DFT results

DFT-HSE06 gives the (010) facet of InZrSb₂ (space group Amm2) (t_film = 7.9 Å) a calculated bandgap energy of 0.00 eV.
GAM gives the (11-20) surface of Ru5Ni3 (space group P-6m2) (4.0 Å film) a calculated bandgap energy of 0.00 eV.
DFT-r2SCAN predicts that Sr2OSe (space group Cmcm) has a calculated bandgap energy of 2.48 eV.
PBEsol+D3(BJ) gives RbHS (space group P2₁/m) a calculated bandgap energy of 2.99 eV.
r2SCAN+SOC gives VW7Mo4Pd4 (space group I4mm) a calculated bandgap energy of 0.00 eV.
r2SCAN+SOC predicts that AlPtTa (space group F4̄3m) has a calculated bandgap energy of 0.71 eV.
DFT-HSE06 predicts that the (001) facet of NbScGe (space group P4/nmm) (t_film = 7.4 Å) has a calculated bandgap energy of 0.00 eV.
GW (G0W0 from r2SCAN) predicts that ordered Ga₀.₅Al₀.₅Sb (space group Pmn2₁) has a calculated bandgap energy of 1.14 eV.
PBEsol+D3 gives Cs2LiSb (space group Cmcm) a calculated bandgap energy of 0.84 eV.
r2SCAN+D3(BJ)-ATM predicts that the (112̄0) facet of Y₄SnC₂Bi (space group P6̄m2) (t_film = 9.0 Å) has a calculated bandgap energy of 0.00 eV.
r2SCAN+SOC gives the (110) facet of Heusler Ru₂TiSi (t_film = 14.7 Å) a calculated bandgap energy of 0.00 eV. When bulk Ru2TiSi (Fm-3m) is measured, the band gap is 0.24 eV (polycrystal).
GW (G0W0 from HSE06) gives HfCs₂Br₄ClI (space group I4mm) a calculated bandgap energy of 5.38 eV.